Q: What does CHGNet 0.3.0 (machine-learned potential) give for Cu1 O2 Ti1 in R-3m?
A: The bulk modulus is 148 GPa.

Task: estimate the PET-MAD-S 1.6 (machine-learned potential) result for F12 K4 Pd1 Pt1 in R-3m.
Answer: bulk modulus 24 GPa

Q: What does Stillinger-Weber (force field) give for Hg1 S6 Zn5 in P3m1?
A: The bulk modulus is 78 GPa.

Task: estimate the MACE-MPA-0+D3(BJ) (machine-learned potential) result for La5 O9 Y1 in P3m1.
Answer: bulk modulus 116 GPa

Task: estimate the PET-OMat-S+D3(BJ) (machine-learned potential) result for GaAs (gallium(III) arsenide).
Answer: bulk modulus 66 GPa
When GaAs (F-43m) is measured, the bulk modulus is 75.5 GPa (300 K, adiabatic).

Q: What does DFT (LDA) give for TiO2 (titania) in P4_2/mnm (at the lattice parameters of SnO2)?
A: The bulk modulus is 99 GPa.
Experiment gives unstrained TiO2 (rutile, P42/mnm) a bulk modulus of 210.6 GPa (298 K, Reuss value from single-crystal elastic constants).

Task: estimate the MACE-MPA-0 (machine-learned potential) result for Co1 Ni1 Si2 Ti2 in Amm2.
Answer: bulk modulus 181 GPa

Q: What does DFT-PBE give for Li1 Mg1 Sn1 in F-43m?
A: The bulk modulus is 34 GPa.

Task: estimate the DFT-PBEsol result for WS3 in Pm-3m.
Answer: bulk modulus 104 GPa

Q: What does PET-MAD-S 1.6 (machine-learned potential) give for zinc-blende tin carbide in F-43m?
A: The bulk modulus is 134 GPa.

Task: estimate the PET-OMat-S (machine-learned potential) result for 3C-barium ruthenate.
Answer: bulk modulus 151 GPa

Q: What does PET-MAD-S 1.6 (machine-learned potential) give for CuAl2 (copper dialuminide) in Fm-3m (at the lattice parameters of PtAl2)?
A: The bulk modulus is 77 GPa.
In experiments on unstrained CuAl2 (I4/mcm), the bulk modulus is 113.4 GPa (4.2 K, ultrasonic pulse-echo).

Q: What does RPBE give for CoAl2 in I4/mmm?
A: The bulk modulus is 143 GPa.

Task: estimate the SevenNet-l3i5 (machine-learned potential) result for Hf1 N3 Ti1 Zr1 in I4mm.
Answer: bulk modulus 251 GPa

Task: estimate the SevenNet-l3i5+D3(BJ) (machine-learned potential) result for PbTiBr6 in P312.
Answer: bulk modulus 12 GPa

Task: estimate the PET-OMat-S (machine-learned potential) result for Cu1 Pb2 Zr1 in P4/nmm.
Answer: bulk modulus 77 GPa